Simulation summary

According to a learned potential, on a structure that the potential relaxed and DFT didn't, NaMg₂Pt₂ [I4/mmm, No. 139] has a MLIP-relaxed volume (no DFT relaxation) of 20.11 A^3/atom, a formation energy from a machine-learning potential on its own relaxed structure without DFT relaxation of -0.352 eV/atom and a machine-learned force field energy above the hull of competing phases (MLFF-optimised geometry, not optimised by DFT) of 306 meV/atom.
At the a learned potential, on a structure that the potential relaxed and DFT didn't level, Y₂PdH₄ [I4/mmm, No. 139] shows a MLIP-relaxed volume (no DFT relaxation) of 11.46 A^3/atom, a formation energy from a machine-learning potential on its own relaxed structure without DFT relaxation of -0.674 eV/atom and a machine-learned force field energy above the hull of competing phases (MLFF-optimised geometry, not optimised by DFT) of 97 meV/atom.
According to a learned potential, on a structure that the potential relaxed and DFT didn't, Na₃BO₃ [Pnnm, No. 58] has a MLIP-relaxed volume (no DFT relaxation) of 11.84 A^3/atom, a formation energy from a machine-learning potential on its own relaxed structure without DFT relaxation of -2.223 eV/atom and a machine-learned force field energy above the hull of competing phases (MLFF-optimised geometry, not optimised by DFT) of 8 meV/atom. In the lab, Na3BO3 (P21/c) shows a volume of 12.18 Å³/atom (diffraction).
According to a learned potential, on a structure that the potential relaxed and DFT didn't, Ba₂MgMoN₄ [Pca2₁, No. 29] has a MLIP-relaxed volume (no DFT relaxation) of 17.18 A^3/atom, a formation energy from a machine-learning potential on its own relaxed structure without DFT relaxation of -0.859 eV/atom and a machine-learned force field energy above the hull of competing phases (MLFF-optimised geometry, not optimised by DFT) of 56 meV/atom.